When Rh substituting for Pt in Sn2PtS5Se (space group P3m1) (1 in 4) is calculated with rev-vdW-DF2, the lattice constant a is 3.684 Å, the lattice constant c is 16.45 Å, the mean distance from the doped site to its 6 nearest neighbours is 2.398 Å and the change in volume per atom is -1.811 %. When α-As2Te3 (space group C2/m) is calculated with PBE, the shortest distance between two atoms is 2.665 Å. When Pd4As3PBr4 (space group P1) is calculated with PBE, the formation energy is -0.19 eV/atom. When CaMgGe2Si2 (space group R3m) is calculated with PBEsol, the lattice constant a is 3.840 Å, the lattice constant c is 29.55 Å, the density is 3.509 g/cm³, the mean distance to the nearest neighbour is 2.601 Å and the shortest distance between two atoms is 2.428 Å. We ran PET-OMat-S (machine-learned potential) on the neutral hydrogen interstitial (H_{i}) in wurtzite GeC (space group P6_3mc) (supercell of 48 atoms, under germanium-rich conditions) and found that its formation energy is 1.80 eV. When the (010) surface of ZrTiO4 (space group P21/m) (5.8 Å film) is calculated with r2SCAN, the ionization potential is 7.81 eV. When a neutral Ni vacancy (site 2 of 2) in Ni6MnO8 (space group R-3m) (30-atom cell) is calculated with PBE, the largest spin moment on one atom is 2.490 μB. We ran PBE on GaAlSr6N6 (space group P-6) (remark: doubtful) and found that its hole mass (harmonic mean over directions) is 1.605 m_e. We ran PBEsol on Zn2MgO3 (space group P2/m) and found that its calculated widest gap near the Fermi level is 1.172 eV and its calculated gap between filled and empty levels is 1.172 eV. In experiments on Zn2MgO3 (alloy, P63mc), the band gap is 3.99 eV (film, optical transmission). We ran HSE06 on rock-salt LiCl (space group Fm-3m) and found that its calculated band gap is 7.69 eV. When it is measured, the band gap is 9.4 eV. When As2SSeBrCl (space group Pm) is calculated with PBE+D3(BJ), the formation energy is -0.42 eV/atom. When the MoWTa (010) surface (space group Fmm2) (6.9 Å thin film) is calculated with PBE, the work function is 4.77 eV. When substitutional nickel on the ruthenium site (Ni_{Ru}) in Ru2CrLi (space group Fm-3m) (substituted fraction x = 1/16) is calculated with PBE, the lattice constant a is 5.815 Å, the mean distance from the doped site to its 8 nearest neighbours is 2.511 Å and the change in volume per atom is -0.554 %. We ran optB88-vdW on CdZnBe10O12 (space group P1) (remark: doubtful: the cell isn't fully relaxed) and found that its volume is 8.1 Å³/atom. When the MgO (001) surface (space group Fm-3m) (4.3 Å thin film) is calculated with PET-OMAD-S (machine-learned potential), the surface energy is 0.99 J/m2. When it is measured, the surface energy is 1.2 J/m² ((001) face, extrapolated to 0 K). We ran PBE+D3(BJ) on a 2D form of SnHf2S6 (space group C2/m) (1-layer slab) and found that its electron affinity is 5.44 eV. We ran LDA on Mg4Se3Te (space group Cm) and found that its calculated widest gap near the Fermi level is 1.691 eV and its calculated gap between filled and empty levels is 1.691 eV. We ran PBE on a 2D form of Sn2HfSe6 (space group C2/m) (1-layer slab) and found that its hole mass (harmonic mean over directions) is 0.282 m_e. When a neutral Cu interstitial in GeSi5 (space group P-3m1) (48-atom cell) is calculated with LDA (remark: doubtful: the moment doesn't fit the electron count, so bands are partly filled on this k-mesh), the net spin moment of the cell is 0.533 μB and the largest spin moment on one atom is 0.079 μB. When a neutral vacancy on the titanium sublattice (V_{Ti}) in NiCoTiSi6 (space group P3m1) (36-atom cell, μi = μi(pure element)) is calculated with LDA (remark: doubtful: it includes the strain energy of another functional's geometry), the formation energy is 3.19 eV. When PbCoMn (space group P6_3/mmc) is calculated with PBE, the formation energy is 0.41 eV/atom. When a 2D form of FeRuCl6 (space group R3) (2L) is calculated with rev-vdW-DF2 (remark: doubtful), the largest spin moment on one atom is 3.704 μB. When the PtPdSrAs2 (110) surface (space group P4/nmm) (4.4 Å thin film) is calculated with PBEsol, the surface energy is 0.80 J/m2. When a 2D form of MoTe2 (space group P2_1/m) (2L) is calculated with rev-vdW-DF2, the density of states within about 0.2 eV of the Fermi level is 0.320 states/eV per atom. When Sn2CdPb3Te3Se3 (space group Amm2) is calculated with WC, the density of states within about 0.4 eV of the Fermi level is 0.110 states/eV per atom. We ran PBE+D3(BJ) on the rhombohedral Sb (0001) surface (11.1 Å thin film) (remark: doubtful) and found that its density of states within about 0.2 eV of the Fermi level is 0.066 states/eV per atom. We ran PET-OMAD-S (machine-learned potential) on the neutral carbon interstitial (C_{i}) in YLa (space group R3m) (supercell of 24 atoms, under yttrium-rich conditions) and found that its formation energy is -1.00 eV. When S substituting for Te in rock-salt CaTe (space group Fm-3m) (1 in 16) is calculated with SevenNet-l3i5 (machine-learned potential), the substitution energy is -0.61 eV. When the CaC2-type BaO2 (001) surface (10.1 Å thin film) is calculated with r2SCAN, the ionization potential is 4.65 eV. When Fe8WMo2Ti (space group P3m1) is calculated with LDA, the density of states within about 0.4 eV of the Fermi level is 1.387 states/eV per atom and the energy of mixing from TiMo3Fe8 and TiW3Fe8 in the P3m1 structure is -0.959 meV/atom. We ran LDA on the Cd5STe4 (11-20) surface (space group R3m) (8.9 Å thin film) and found that its calculated smallest direct gap is 1.323 eV. When substitutional silver on the copper site (Ag_{Cu}) (site 3 of 3) in eta2-CuAl (substituted fraction x = 1/15) is calculated with LDA, the density of states within about 0.4 eV of the Fermi level is 0.185 states/eV per atom.